Computed values

Crystal; Space group; System; Theory; Remark; Result; experiment
Ti4TaW3C4; Cm; -; LDA; -; calculated E_g 0.0 eV; -
zinc-blende HgSe; F-43m; -; r2SCAN+SOC; -; cell volume per atom 29 Å3/atom; volume = 28.15 Å³/atom (diffraction)
SnGeSi2O8; Cmm2; -; PBE; -; "unit-cell parameter a 6.220 Å; lattice parameter b 6.353 Å; c-axis length 5.807 Å; mass per unit volume 5.435 g/cm^3; average nearest-neighbor distance 1.834 Å"; -
PtCo3Si4; Pm; -; PET-OMat-S (machine-learned potential); -; "G_VRH 83.37 GPa; VRH Young's modulus 217.3 GPa; ν_VRH 0.303; polycrystalline P-wave velocity 6.106 km s⁻¹; S-wave velocity of the polycrystalline material 3.243 km s⁻¹; θ_D from the mean sound velocity 462.7 K"; -
Ru5Ti3; Im-3m, No. 229; on the lattice of Ti3Fe5; PBEsol; -; "electronic DOS in a window of about ±0.2 eV centered on the Fermi energy 0.949 states/eV per atom; near-E_F spin polarization -4.83 %; maximum spin magnetic moment on a single atom 0.436 μB"; -
PbEuS2; R-3m, No. 166; -; SevenNet-l3i5 (machine-learned potential); -; cell volume per atom 27 Å3/atom; -
LiH; Fm-3m; +2% uniaxial strain along [111], other dimensions held; PBE; without LO-TO splitting; top zone-centre optical mode 570 cm-1; unstrained LiH (Fm-3m): highest zone-centre phonon = 592.4 cm⁻¹
Li4CuInSn2; R-3m; -; PET-MAD-S 1.6 (machine-learned potential); -; lowest zone-centre optic mode frequency (negative when imaginary) 28.14 cm-1; -
lithium thioantimonite; R3c, No. 161; -; PET-OMAD-S (machine-learned potential); -; E_form -1.0 eV atom⁻¹; -
AuLiSb; P4_2/mmc, No. 131; -; PET-OMat-S (machine-learned potential); -; energy relative to the ordered F-43m structure 42.53 meV per atom; -
sodium ferrate; Cmcm, No. 63; spins ferromagnetic; HSE06; -; maximum spin magnetic moment on a single atom 1.525 μB; -
AlZnAu; F-43m, No. 216; -; PBE; -; "electronic DOS in a window of about ±0.2 eV centered on the Fermi energy 0.349 states/eV per atom; average band velocity magnitude at E_F 11.82 10⁵ m/s; G_VRH 14.80 GPa; VRH Young's modulus 42.15 GPa; single-crystal elastic constant C11 105.0 GPa; single-crystal elastic constant C12 85.64 GPa"; -